[r2SCAN meta-GGA] LiCa3Ru2Ga6 (R3m): ρ_calc = 5.675 g/cm3, average nearest-neighbor distance = 2.743 angstrom, a = 5.476 angstrom, unit-cell parameter c = 25.27 angstrom, mean nearest-neighbour (NN) distance of calcium for a coordination number of 16 = 3.193 angstrom, mean nearest-neighbour (NN) distance of lithium for a coordination number of 16 = 3.168 angstrom
[r2SCAN meta-GGA] B3 BeSe, (001) plane strained biaxially by -1.5%: ρ_calc = 4.316 g/cm3, average nearest-neighbor distance = 2.224 angstrom, minimum distance from Be to its nearest neighbors = 2.224 angstrom, maximum first-shell bond length around beryllium = 2.224 angstrom, (001) out-of-plane strain = 1.165 %; vs experiment: unstrained BeSe (sphalerite, F-43m): density = 4.315 g/cm³
[DFT (PBEsol)] Ga2ZnCa (Cmcm, #63): Debye characteristic temperature from elastic data = 293.1 K
[Hartree-Fock] IrKF6 (R-3m, #166): magnetization M = 0.2 Bohr magnetons per atom
[r2SCAN meta-GGA] Zr2CO (Pmma, #51), using the Zr2CN cell parameters: calculated band gap Eg = 0.0 eV
[DFT (PBEsol)] ZnS (P3m1, #156), (0001) plane strained biaxially by +0.8%: softest optical mode frequency at q = 0 (negative if unstable) = 33.26 cm-1, orientationally averaged electronic relative permittivity εr,∞ = 6.062, directionally averaged long-wavelength refractive index = 2.462, birefringence Δn (ne − no) = -0.001; vs experiment: unstrained ZnS (phase not stated): electronic permittivity = 5.2; unstrained ZnS (sphalerite, F-43m): refractive index = 2.37 (at 589 nm, mineral); unstrained ZnS (wurtzite, P63mc): size of the birefringence = 0.004 (single crystal, at 1400 nm)
[DFT (PBEsol)] RuTa2 (P-3m1, #164): electronic DOS in a window of about ±0.2 eV centered on the Fermi energy = 0.403 states/eV per atom
[r2SCAN meta-GGA] Cd2PbSe3 (Imm2, #44): average volume per atom = 32 A^3/atom
[DFT (PBEsol)] IrO2 (P42/mnm, #136), under +2.25% shear between [100] and [001] (remark: without LO-TO splitting): ω_max(Γ) = 751 cm-1; vs experiment: unstrained IrO2 (rutile, P42/mnm): highest zone-centre phonon = 752 cm⁻¹ (A1g, highest of Raman-active modes only, Raman scattering)
[HSE06+BSE] NaCaLuH6 (P-6), -0.5% biaxial strain in the (0001) plane (remark: doubtful): ground-state direct-exciton binding energy = 0.491 eV, lowest optically allowed excitonic transition energy = 4.244 eV, refractive index at 589 nm including excitonic effects = 2.344
[r2SCAN meta-GGA] YAuO2 (P63/mmc, #194) (remark: doubtful: the gap is so narrow that the bands may be crossed or inverted): calculated band gap Eg = 0.1 eV
[PET-OMAD-S (machine-learned potential)] Ti2RuZn (P4/mmm), +1% uniaxial strain along [001] (remark: without LO-TO splitting): ω_max(Γ) = 294 cm-1
[DFT (PBEsol)] MgZn2S3 (P3m1), at 2 GPa (remark: without LO-TO splitting): ω_max(Γ) = 394 cm-1
[r2SCAN meta-GGA] PtCu3 (R-3m): average volume per atom = 13 A^3/atom
[r2SCAN+SOC] ReB2-type RuB2 (P63/mmc), -1% uniaxial strain along [0001]: average volume per atom = 9 A^3/atom; vs experiment: unstrained RuB2 (Pmmn): volume = 8.97 Å³/atom (diffraction)
[DFT (PBEsol)] Pb3Sn2CdTe6 (C2/m) (remark: without LO-TO splitting): ω_max(Γ) = 113 cm-1
[ωB97X] scheelite-type PbWO4 (I41/a): calculated band gap Eg = 9.3 eV; vs experiment: band gap = 3.9 eV (scheelite)
[DFT-LDA] CoI3 (R-3, #148), at 3 gigapascals: calculated Eg^dir = 0.552 eV
[DFT-LDA] CsRb2MgBr5 (Immm), +1.5% biaxial strain in the (100) plane, other dimensions held: strain energy = 2.419 meV/atom, half-trace of the in-plane stress tensor (compression negative) = 0.714 GPa
[DFT-LDA] Al3Rh (Pm-3n, #223) (remark: doubtful: it includes the strain energy of another functional's geometry): ΔE relative to P63/mmc = 47.92 meV/atom
[HSE06 hybrid DFT] GaIn2Na3O6 (P-31m, #162): calculated Eg^dir = 3.868 eV
[HSE06 hybrid DFT] LaCoAl5 (P4/mmm), at 4.5 GPa: average volume per atom = 18 A^3/atom
[r2SCAN+D3(BJ)-ATM] GaTlCl2F4 (C2/m, #12): calculated band gap Eg = 1.7 eV
[HSE06 hybrid DFT] Ga4Ag2YCa (Amm2, #38): calculated band gap Eg = 0.0 eV
[PET-OMat-S (machine-learned potential)] Zr2RuN3 (P-3m1): B0 = 262 GPa
[DFT-LDA] Fe6BSiGe (P-6): electronic DOS in a window of about ±0.4 eV centered on the Fermi energy = 0.829 states/eV per atom, spin polarisation in the vicinity of the Fermi level = -41.87 %, maximum local spin moment = 2.126 Bohr magnetons
[r2SCAN meta-GGA] TiNb2Al9 (Fmmm): electron-phonon coupling constant λ = 0.153, conduction-electron mean free path at 300 K = 14.60 nm
[DFT (PBEsol)] Cu4MgP2 (P42/mnm, #136): formation energy from the elements = -0.3 eV atom⁻¹
[DFT-LDA] CdLi2SiSe2STe (Cm, #8), (001) in-plane biaxial strain of +2.4%, no out-of-plane cell relaxation: calculated Eg^dir = 1.453 eV
[HSE06 hybrid DFT] CuAg (R-3m, #166): electronic DOS in a window of about ±0.2 eV centered on the Fermi energy = 0.243 states/eV per atom, Fermi velocity averaged over the Fermi surface = 14.60 10⁵ m/s, Voigt–Reuss–Hill shear modulus = 32.51 GPa, E_VRH = 88.17 GPa, elastic stiffness c11 = 151.1 GPa, elastic stiffness c12 = 77.63 GPa
[PET-MAD-S 1.6 (machine-learned potential)] ordered Mg0.8Hg0.2S (R3m, #160): formation energy from the elements = -1.4 eV atom⁻¹
[DFT (PBEsol)] Ag2IrHf (P4/mmm, #123): formation energy from the elements = -0.2 eV atom⁻¹